NaLa<sub>2</sub>S<sub>3</sub> [Immm]
functional: r2SCAN+rVV10
cell volume per atom: 24.9 Å^3/atom

RbBiCdTe3 [P21/m]
functional: r2SCAN+rVV10
cell volume per atom: 37.6 Å^3/atom

Zr2Ti2GeSi [P4mm]
functional: r2SCAN
cell volume per atom: 18.0 Å^3/atom

Tl<sub>2</sub>PbCuCl<sub>6</sub> [I4mm]
functional: r2SCAN+rVV10
cell volume per atom: 26.9 Å^3/atom

CaAu<sub>6</sub>Zn<sub>6</sub> [P6/mmm]
functional: r2SCAN
cell volume per atom: 16.7 Å^3/atom

CuC10N4H4S4Cl2 [P-1]
functional: r2SCAN+rVV10
cell volume per atom: 13.3 Å^3/atom
measured: volume = 13.74 Å³/atom (298 K, diffraction)

Na<sub>2</sub>InVF<sub>6</sub> [P1]
functional: r2SCAN+U
cell volume per atom: 15.1 Å^3/atom

CeNiZn [P-62m]
functional: r2SCAN
cell volume per atom: 18.0 Å^3/atom